Computed values

Crystal  Symmetry  Method  Resistivity ρ at 300 K [uOhm cm]  measured
Li3B2  P63/mmc  r2SCAN  12.2  -
Cu2TiAl  Fm-3m  PBEsol  16.5  -
GaVHfC  P$\bar{6}$m2, no. 187  PBEsol  55.0  -
Al$_{3}$CuNi  P3m1, no. 156  PBEsol  4.8  -
ZnTi$_{2}$B$_{2}$  Cmmm, no. 65  PBEsol  14.4  -
NaZn4Al  P-6m2  r2SCAN  17.6  -
AuTh$_{2}$  I4/mcm, no. 140  PBEsol  56.0  -
PtPdMgLi  F$\bar{4}$3m, no. 216  r2SCAN  2.9  -
LaRhSi  P213  PBEsol  87.4  -
C15 Rh$_{2}$La  -  PBEsol  27.2  -
ReNb$_{3}$  Fm$\bar{3}$m, no. 225  PBEsol  5.5  -
BeRh$_{2}$Hf  Fm$\bar{3}$m, no. 225  r2SCAN  13.8  -
Na2Ca2N  R-3m  PBEsol  7.7  -
CdMgCa$_{2}$  Fm$\bar{3}$m, no. 225  PBEsol  12.9  -
S-phase Al$_{2}$CuMg  -  PBEsol  5.8  -
BeV$_{3}$N  Cmcm, no. 63  r2SCAN  49.1  -
BeRh$_{3}$H  P4/mmm, no. 123  r2SCAN  19.4  -
SnCd$_{2}$Y  P4/mmm, no. 123  r2SCAN  11.8  -
Hf$_{2}$SiAsTe$_{2}$  P$\bar{4}$m2, no. 115  PBEsol  16.0  -
CdZr$_{2}$N  P6$_{3}$/mmc, no. 194  PBEsol  22.8  -
InCuLa  P$\bar{6}$2m, no. 189  r2SCAN  74.5  -
Ca2Pd2Cd  Immm  r2SCAN  8.2  -
CoIrB2  P-6m2  PBEsol  8.8  -
ZnLi$_{2}$Si  P6$_{3}$/mmc, no. 194  r2SCAN  21.6  resistivity 118 μΩ cm (300 K)
PdLi$_{4}$H$_{4}$  I4/mmm, no. 139  PBEsol  24.4  -
InRh$_{2}$Sc  Fm$\bar{3}$m, no. 225  PBEsol  9.0  -
In$_{4}$Ba  I4/mmm, no. 139  PBEsol  27.3  -
Al$_{3}$ZnTi$_{2}$  Cmmm, no. 65  r2SCAN  16.7  -
Ag$_{2}$Pd$_{4}$P  P4/mmm, no. 123  PBEsol  9.8  -
AlYSi  P6$_{3}$/mmc, no. 194  PBEsol  22.3  -
Tl$_{2}$Pd$_{3}$S$_{2}$  R$\bar{3}$m, no. 166  r2SCAN  69.2  -
InCdRh$_{2}$  Fm$\bar{3}$m, no. 225  r2SCAN  3.7  -